{"compound": "NbSiAs", "space_group": "P4/nmm, No. 129", "method": "DFT (PBEsol)", "remark": "without LO-TO splitting", "highest Γ-point phonon frequency [cm^-1]": 428}
{"compound": "SrCoOSe", "space_group": "Cmcm", "method": "SevenNet-l3i5 (machine-learned potential)", "remark": "without LO-TO splitting", "highest Γ-point phonon frequency [cm^-1]": 532}
{"compound": "TiSiO4", "space_group": "I-4", "method": "rigid-ion Morse (force field)", "remark": "without LO-TO splitting", "highest Γ-point phonon frequency [cm^-1]": 1058}
{"compound": "rock-salt ZrN", "space_group": "Fm-3m", "system": "+1.5% biaxial strain in the (001) plane, other dimensions held", "method": "PET-MAD-S 1.6 (machine-learned potential)", "remark": "without LO-TO splitting", "highest Γ-point phonon frequency [cm^-1]": 473}
{"compound": "Al3PAs2", "space_group": "P3m1, No. 156", "method": "MACE-MPA-0 (machine-learned potential)", "remark": "without LO-TO splitting", "highest Γ-point phonon frequency [cm^-1]": 408}
{"compound": "WZ GaAs", "system": "-1.5% isotropic strain within the (0001) plane", "lab value": "GaAs (P63mc): highest zone-centre phonon = 267 cm⁻¹ (nanostructure, Raman scattering at room temperature)", "method": "GFN1-xTB (tight binding)", "remark": "without LO-TO splitting", "highest Γ-point phonon frequency [cm^-1]": 229}
{"compound": "Mo2WC3", "space_group": "P-6m2, No. 187", "system": "under an applied pressure of 9 GPa", "method": "DFT (PBEsol)", "remark": "without LO-TO splitting", "highest Γ-point phonon frequency [cm^-1]": 751}
{"compound": "WZ InP", "system": "uniaxial strain ∥ [0001]: +1.5%", "lab value": "unstrained InP (zinc blende, F-43m): highest zone-centre phonon = 305 cm⁻¹ (single crystal, 300 K, Raman scattering)", "method": "r2SCAN meta-GGA", "remark": "without LO-TO splitting", "highest Γ-point phonon frequency [cm^-1]": 325}
{"compound": "AlNaSiO4", "space_group": "P63, No. 173", "method": "SevenNet-l3i5 (machine-learned potential)", "remark": "without LO-TO splitting", "highest Γ-point phonon frequency [cm^-1]": 1103}
{"compound": "Sc2CS", "space_group": "R3m", "system": "on the lattice of Ga2CS", "method": "DFT-LDA", "remark": "doubtful; without LO-TO splitting", "highest Γ-point phonon frequency [cm^-1]": 747}
{"compound": "AlSb", "space_group": "Pmmn, No. 59", "system": "+1.6% isotropic strain within the (100) plane", "lab value": "unstrained AlSb (F-43m): highest zone-centre phonon = 319 cm⁻¹ (infrared reststrahlen reflectivity)", "method": "DFT (PBEsol)", "remark": "without LO-TO splitting", "highest Γ-point phonon frequency [cm^-1]": 204}
{"compound": "Cd2AsCl", "system": "nanosheet", "method": "DFT (PBE)", "remark": "doubtful: the k-mesh, or the interpolation on it, may be too coarse; without LO-TO splitting", "highest Γ-point phonon frequency [cm^-1]": 201}